Simulation summary

* tetragonal BaSrBiInO6 (No. 134): DFT-r2SCAN volume 14.7 Å³/atom
* cubic Zr2TiNb (No. 225): DFT-r2SCAN volume 20.9 Å³/atom
* monoclinic Cs3TmY2Te6 (No. 12): r2SCAN+rVV10 volume 38.5 Å³/atom
* orthorhombic TiV6Ga (No. 38): DFT-r2SCAN volume 14.1 Å³/atom
* orthorhombic Cs2LiScSb2 (No. 72): r2SCAN+rVV10 volume 36.5 Å³/atom
* triclinic C8H8N2OS (No. 2): r2SCAN+rVV10 volume 9.3 Å³/atom; vs observed: volume = 9.84 Å³/atom (296 K, diffraction)
* orthorhombic Rb2AgH3 (No. 69): r2SCAN+rVV10 volume 25.8 Å³/atom
* Ba3Sb2 (I-42d): r2SCAN+rVV10 volume 43.4 Å³/atom